Computed values

crystal; space group; system; method; result; lab value
Mg2ZnCdO4; C2/m; on the lattice of Mg2ZnGeO4; r²SCAN; "onset of strong absorption (10 per μm) 3.826 eV; reflectance at 589 nm 11.32 %; refractive index at 589 nm 2.014; extinction coefficient at 589 nm 0.000; refractive index at 193 nm 2.065; extinction coefficient at 193 nm 0.605"; -
tetragonal iron monoarsenide (FeAs); #109; -; HSE; calculated band gap 0.00 eV; FeAs (Pnma): band gap 0 eV (metallic, no gap)